Computed values

According to r²SCAN, fluorite cadmium difluoride has a lattice constant a of 5.404 Å, a density of 6.332 g/cm³, a mean distance to the nearest neighbour of 2.340 Å, a shortest distance from Cd to its first shell of neighbours of 2.340 Å and a longest distance from Cd to its first shell of neighbours of 2.340 Å. Experiment gives it a = 5.389 Å (fluorite) and a density of 6.382 g/cm³ (293 K).
At the BEEF-vdW level, tetragonal scandium niobium vanadium silicide Sc4NbV3Si4 [I-42m] (remark: doubtful: the cell isn't fully relaxed) shows a magnetic moment of 0.17 μB per atom.
At the HSE level, hexagonal Zr-Cu-Au-Al compound Zr3Cu2AuAl3 [P-62m] shows a density of states within about 0.2 eV of the Fermi level of 0.225 states/eV per atom.
At the r²SCAN level, cubic BaSrZnMoO6 [F-43m] shows a static dielectric constant of 46.2.
According to r²SCAN, orthorhombic TiTa2Ge2Si4 [C222] has a phonon-limited resistivity at 300 K of 16.5 μΩ cm.
At the PET-OMAD-S (machine-learned potential) level, K2PdH6 [Fm-3m] (remark: without LO-TO splitting) shows a highest zone-center phonon of 1963 cm⁻¹.
According to HSE, trigonal Mg-Ag-Cu compound Mg3AgCu2 [P-3m1] has a calculated band gap of 0.00 eV.
At the HSE level, rhombohedral Ga2NP [R3m] (-3% (0001) biaxial strain) shows an energy relative to the unstrained cell of 21.29 meV/atom and a mean in-plane stress, positive in tension of -7.890 GPa.
At the Tersoff (force field) level, orthorhombic SiGe [Fmmm] (1 GPa) (remark: doubtful: it relaxed to a cell whose proportions differ from the given one's by over 8%; without LO-TO splitting) shows a highest zone-center phonon of 536 cm⁻¹. In the lab, Si0.5Ge0.5 (diamond-type random alloy, Fd-3m) shows a highest zone-centre phonon of 490 cm⁻¹ (film, 300 K, Raman scattering).
At the vdW-DF3-opt1 level, tetragonal cadmium mercury thallium chloride CdHg3Tl4Cl4 [I-42m] shows a density of states within about 0.4 eV of the Fermi level of 0.087 states/eV per atom.
At the r²SCAN level, Ruddlesden-Popper Ba2ZrO4 [I4/mmm] (9 GPa) shows a lowest optical phonon at the zone centre (negative if imaginary) of 99.72 cm⁻¹, a mean electronic relative permittivity of 4.219, a long-wavelength refractive index (mean over directions) of 2.054 and a birefringence (extraordinary less ordinary index) of 0.043.
According to vdW-DF2, tetragonal WOI4 [I4/m] (remark: without LO-TO splitting) has a highest zone-center phonon of 442 cm⁻¹.
According to r2SCAN+rVV10, trigonal W2TiSiC4 [P3m1] (remark: doubtful: it includes the strain energy of another functional's geometry) has a formation energy of 0.16 eV per atom.
At the PET-OMat-S+D3(BJ) (machine-learned potential) level, lithium niobite (LiNbO2) (-2% (10-10) biaxial strain) shows a volume of 9.2 Å³ per atom. Experiment gives unstrained LiNbO2 (P63/mmc) a volume of 9.66 Å³/atom (diffraction).
At the PET-OMAD-S (machine-learned potential) level, trigonal In6AsSb5 [P3m1] shows a lowest optical phonon at the zone centre (negative if imaginary) of 22.94 cm⁻¹, a mean lattice thermal conductivity at 300 K of 7.927 W/(m K), a lattice thermal conductivity across the c axis at 300 K of 8.042 W/(m K), a lattice thermal conductivity along the c axis at 300 K of 7.698 W/(m K) and a mean lattice thermal conductivity at 300 K with a single isotope of each element of 7.956 W/(m K).
According to WC, Y2AgGe [Amm2] (on the lattice of Y2AgSi) has a calculated band gap of 0.00 eV.
According to GGA-PBEsol, tetragonal Pb4CdS3Se2 [I4mm] (+0.75% (110) biaxial strain) has an energy relative to the unstrained cell of 1.292 meV/atom and a mean in-plane stress, positive in tension of 1.049 GPa.
According to r²SCAN, rhombohedral mercury hafnium iodide HgHfI6 [R-3] has a calculated smallest direct gap of 1.201 eV.
At the r2SCAN+SOC level, BaSrCd2Zn2 [P-3m1] (on the lattice of BaSrAg2Zn2) shows a calculated band gap of 0.00 eV.
At the r2SCAN+D3(BJ) level, NiO2 [P63mc] (+1.5% biaxial strain in the (0001) plane) (remark: without LO-TO splitting) shows a highest zone-center phonon of 676 cm⁻¹.
According to PET-OMat-S (machine-learned potential), trigonal dimagnesium silicate [P-3m1] (uniaxially strained by +2.4% along [11-20]) has a volume of 10.9 Å³ per atom. Experiment gives unstrained Mg2SiO4 (Pnma) a volume of 10.36 Å³/atom (295 K, diffraction).
At the GGA-PBEsol level, tetragonal potassium aluminum tin oxide KAlSnO4 [I-4] shows an elastic constant C33 of 32.47 GPa, an elastic constant C44 of 15.31 GPa, a Poisson's ratio (Hill average) of 0.318, a longitudinal speed of sound in a polycrystal of 4.045 km/s, a transverse speed of sound in a polycrystal of 2.092 km/s and an elastic Debye temperature of 268.0 K.
At the GGA-PBEsol level, orthorhombic Mn-Fe-Ni compound MnFeNi [Imm2] (remark: doubtful) shows a longitudinal speed of sound in a polycrystal of 6.396 km/s, a transverse speed of sound in a polycrystal of 3.818 km/s and an elastic Debye temperature of 573.3 K.
At the HSE level, tetragonal MgSc2CSb [P4/mmm] shows a lowest optical phonon at the zone centre (negative if imaginary) of 132.1 cm⁻¹.